DFT results

[mBJ] Cd1 Hg2 Mg1 S4 (No. 160): electron effective mass = 0.20 electron masses
[r²SCAN] hcp Ru, (0001) plane strained biaxially by -0.8%: density of states within about 0.2 eV of the Fermi level = 0.751 states/eV per atom, mean Fermi velocity = 7.288 10⁵ m/s, energy relative to the unstrained cell = 3.863 meV/atom, mean in-plane stress, positive in tension = -5.760 GPa
[r²SCAN] Al1 Ga1 In1 Te4 (No. 81), ordered, space group P4̄, 67% unlike pairs: density of states within about 0.4 eV of the Fermi level = 0.305 states/eV per atom
[r2SCAN+rVV10] MoW3Te8 (Imm2), +2% biaxial strain in the (010) plane: volume = 26.6 Å³ per atom
[r²SCAN] Cd2TaN3 (C2/m) (remark: doubtful): electron effective mass = 0.84 electron masses
[PET-OMat-S (machine-learned potential)] Pb2 Sr1 Te3 (No. 164): lowest optical phonon at the zone centre (negative if imaginary) = 36.55 cm⁻¹
[OFR2] Mo1 Nb1 S4 (No. 160), pressurized to 1.5 GPa (remark: doubtful: the average over energy may be far from the value at the Fermi level itself, and can even change the other way): density of states within about 0.2 eV of the Fermi level = 0.448 states/eV per atom
[DSH] rhombohedral In₂O₃, ε_[11̄00] = -1.5%, uniaxial: calculated band gap = 3.54 eV; vs measured: unstrained In2O3 (corundum type, R-3c): band gap 3.0 eV (approximate)
[LDA] Co1 Pt3 (No. 123): magnetic moment = 0.65 μB per atom; vs measured: Co0.25Pt0.75 (Pm-3m): saturation moment per atom 0.61 μB
[SevenNet-l3i5 (machine-learned potential)] Co7 Ti2 (No. 69): formation energy = -0.23 eV per atom
[HSE] Cu3 Ti2 (No. 139), (001) plane strained biaxially by +1%: calculated band gap = 0.00 eV
[r²SCAN] pyrite PtN₂, (001) plane strained biaxially by -0.8%: energy relative to the unstrained cell = 3.226 meV/atom, mean in-plane stress, positive in tension = -7.061 GPa
[HSE] HfNb3C3Si (R3m): density of states within about 0.2 eV of the Fermi level = 0.360 states/eV per atom
[r²SCAN] H5 Mn1 Sc1 (No. 15) (remark: doubtful; without LO-TO splitting): highest zone-center phonon = 2044 cm⁻¹
[MACE-MPA-0+D3(BJ) (machine-learned potential)] Au2 Ca1 Ge1 S2 Se2 (No. 5): volume = 24.4 Å³ per atom
[BEEF-vdW] Ga2AlNAs2 (P3m1): formation energy = -0.16 eV per atom